First-principles data

formula	symmetry	system	method	remark	result	expt.
Ga₆IrTeSe	No. 174	-	BEEF-vdW	doubtful	density of states within about 0.4 eV of the Fermi level 0.329 states/eV per atom	-
Au₂CuAlTe₄	No. 39	at 1.5 GPa	PET-OMat-S (machine-learned potential)	-	volume 28.5 Å³ per atom	-
Zr2WCo3AlGe2	Pm	-	PET-OMat-S (machine-learned potential)	-	lowest optical phonon at the zone centre (negative if imaginary) 58.81 cm⁻¹	-
Li₅Ge	No. 155	-	optB88-vdW	-	density of states within about 0.2 eV of the Fermi level 0.342 states/eV per atom	-
Co2Nb3Ge4	C2/m	-	BEEF-vdW	-	density of states within about 0.2 eV of the Fermi level 0.625 states/eV per atom; spin polarisation near the Fermi level -8.34 %; largest spin moment on one atom 0.454 μB	-
Y₄Ni₃Pt	No. 123	-	MACE-MPA-0 (machine-learned potential)	-	bulk modulus 88 GPa	-
Ta5Pd	P4/mmm	-	r²SCAN	-	lattice constant a 3.301 Å; lattice constant c 9.670 Å; density 15.94 g/cm³; mean distance to the nearest neighbour 2.827 Å	-
CaRuFeGe₂	No. 119	-	r²SCAN	doubtful	volume 17.5 Å³ per atom	-
Zr₄Co	No. 72	-	r²SCAN	-	volume 20.6 Å³ per atom	-
BaLaAuTe₃	No. 63	-	SevenNet-0 (machine-learned potential)	-	lowest optical phonon at the zone centre (negative if imaginary) 19.05 cm⁻¹	-
BaTiP₂	No. 63	-	r²SCAN	-	energy of formation -1.19 eV per atom	-
Ti2Co3Ga	R-3m	-	BEEF-vdW	-	volume 13.0 Å³ per atom	-
In₂Al₂P₃Sb	No. 160	-	MACE-MPA-0 (machine-learned potential)	-	elastic constant C44 23.45 GPa; Poisson's ratio (Hill average) 0.333; Vickers hardness (empirical estimate) 3.991 GPa; longitudinal speed of sound in a polycrystal 5.085 km/s; transverse speed of sound in a polycrystal 2.547 km/s; elastic Debye temperature 289.4 K	-
Hf4Pt2In5	P2/m	-	vdW-DF2	-	density of states within about 0.4 eV of the Fermi level 0.520 states/eV per atom	-
CaPt₂ZnGa	No. 129	-	PET-OMat-S (machine-learned potential)	-	volume 19.0 Å³ per atom	-
Li₄SiGeS₆	No. 8	+3% biaxial strain parallel to (001), zero out-of-plane strain	PBEsol	-	energy relative to the unstrained cell 8.455 meV/atom; mean in-plane stress, positive in tension 2.325 GPa	-
ZnAl₂C	No. 166	-	HSE06	doubtful: it includes the strain energy of another functional's geometry	energy of formation 0.08 eV per atom	-
Pb₃SeSTe	No. 15	-	HSE06	-	calculated smallest direct gap 0.782 eV	-
Hg₄SnTe₄Se	No. 8	-	PBEsol	-	calculated smallest direct gap 0.361 eV	-
Ag₅Pd₅Sn₂	No. 47	-	MS-B86bl	doubtful: it includes the strain energy of another functional's geometry	energy of formation -0.22 eV per atom	-
CaC₂-III	-	-	PBEsol	-	density 2.260 g/cm³; mean distance to the nearest neighbour 1.686 Å; lattice constant a 7.077 Å; lattice constant b 3.781 Å; lattice constant c 7.357 Å; β of the conventional cell 106.9 °	density 2.17 g/cm³ (III, X-ray density), a = 7.226, b = 3.853, c = 7.376 Å (X-ray powder diffraction refinement, on the paper's own axes)
BaSrCa₂Te₈	No. 89	-	PBEsol	-	volume 32.6 Å³ per atom	-
MnCN2	P63/mmc	-	r²SCAN	not the ground state	net moment 1.25 μB per atom	-
Al₃B₄N₇	No. 160	-	LDA	-	calculated band gap 3.07 eV	-
Sc4PAsBi2	Cmmm	P2/m order with 62% unlike pairs	PET-MAD-S 1.6 (machine-learned potential)	-	volume 23.4 Å³ per atom	-
Cu2GaBSe4	Ama2	-	r²SCAN	-	density of states within about 0.4 eV of the Fermi level 0.088 states/eV per atom	-
DyPr₄Fe₂₅	No. 65	-	PBE	-	lattice constant a 5.138 Å; lattice constant b 44.44 Å; lattice constant c 3.920 Å	-
Cu₂TiN₂	No. 164	-	r2SCAN+SOC	-	energy of formation -0.47 eV per atom	-
CdGa₄Sb₄Se	No. 160	(0001) in-plane biaxial strain of +0.8%	N12	-	energy relative to the unstrained cell 0.987 meV/atom; mean in-plane stress, positive in tension 0.844 GPa	-
TaTiSe4	P-3m1	-	rev-vdW-DF2	-	density of states within about 0.2 eV of the Fermi level 0.480 states/eV per atom	-
NbWIrCu	Pmm2	-	LDA	-	energy of formation -0.12 eV per atom	-
K2ZrTaN6	P4/mmm	P4/mmm order with 33% unlike pairs	HSEsol	-	calculated band gap 0.00 eV	-